First-principles data

Compound & Space group & System & observed & Functional & Remark & Result \\
\hline
KMg4PAs2 & P4/mmm & - & - & r2SCAN & - & formation energy -0.79 eV/atom \\
lead zirconate & R$\bar{3}$ & ε_[0001] = +1%, uniaxial & - & MS1 & - & theoretical smallest direct gap 3.836 eV \\
NaLiSc2S4 & P3m1 & -4.5% biaxial strain in the (0001) plane, other dimensions held & - & sX-LDA & - & theoretical smallest direct gap 2.936 eV \\
LaIrSi & P2$_1$3 & external pressure of 2 GPa & LaIrSi (P213) at ambient pressure: volume = 21.47 Å³/atom (diffraction) & PBEsol & - & volume 21.1 Å³/atom \\
ordered Ge$_3$Sn$_{0.5}$Si$_{1.5}$C$_3$ & Pm & +2% (001) biaxial strain & - & PET-OMat-S (machine-learned potential) & - & energy relative to the unstrained cell 11.00 meV/atom; mean in-plane stress, positive in tension 5.967 GPa \\
Y$_2$PdAg & Fm$\bar{3}$m & - & - & PBEsol & - & volume 21.8 Å³/atom \\
NbTiMoS$_6$ & P3m1 & -1% (0001) biaxial strain & - & MS-PBEl & doubtful: the average over energy may be far from the value at the Fermi level itself, and can even change the other way & density of states within about 0.2 eV of the Fermi level 0.384 states/eV per atom \\
ScTaS$_4$ & P2/m & - & - & LDA & - & volume 19.4 Å³/atom \\